YSi2 (P6/mmm): calculated and measured properties

Volume. Calculations give 18.89 Å³/atom with r2SCAN+D4, 17.93 Å³/atom with HSE06+D3, 18.6 Å³/atom with PET-OMAD-S (machine-learned potential), 19.02 Å³/atom with BEEF-vdW, 19.11 Å³/atom with r2SCAN, 18.05 Å³/atom with revPBE+D3, 18.92 Å³/atom with HSE06, 18.8 Å³/atom with PBE0, 18.67 Å³/atom with WC, 18.14 Å³/atom with LDA, 19.2 Å³/atom with PBE, 19.14 Å³/atom with PET-OMat (a learned potential that was trained on PBE), at its own relaxed structure and not DFT's, 18.6 Å³/atom with PBEsol and 19.12 Å³/atom with PET-OMATPES (a learned potential that was trained on r2SCAN), at its own relaxed structure and not DFT's. Experiment gives 17.71 Å³/atom (diffraction).

Lattice constant a. Calculations give 4.027 Å with HSE06, 4.037 Å with PBE0, 4.021 Å with HSEsol, 4.054 Å with PBE+D3, 4.091 Å with optB86b-vdW, 4.096 Å with PBE, 4.072 Å with PBEsol, 4.034 Å with LDA, 4.13 Å with RPBE, 4.045 Å with r2SCAN+D3, 4.079 Å with r2SCAN, 4.064 Å with revTPSS, 4.044 Å with SCAN and 3.984 Å with HSE06+D3. In the lab it is 3.85 Å (AlB2 type) and 3.83 Å (diffraction).

Density. Calculations give 4.22 g/cm³ with rev-vdW-DF2, 4.18 g/cm³ with PBE, 4.317 g/cm³ with PBEsol, 4.43 g/cm³ with LDA, 4.2 g/cm³ with r2SCAN and 4.24 g/cm³ with r2SCAN+rVV10. Experiment gives 4.265 g/cm³ (hexagonal, X-ray).

Lattice constant c. Calculations give 3.994 Å with PBE0, 3.984 Å with r2SCAN+rVV10, 4.016 Å with r2SCAN0, 3.887 Å with PBEsol, 4.002 Å with HSE06, 3.861 Å with LDA, 3.955 Å with PBE, 3.97 Å with r2SCAN+D3, 3.984 Å with r2SCAN, 3.983 Å with revPBE, 3.913 Å with HSE06+D3, 3.929 Å with optB86b-vdW, 3.922 Å with vdW-DF3-opt2 and 3.994 Å with RPBE. In the lab it is 4.14 Å (AlB2 type).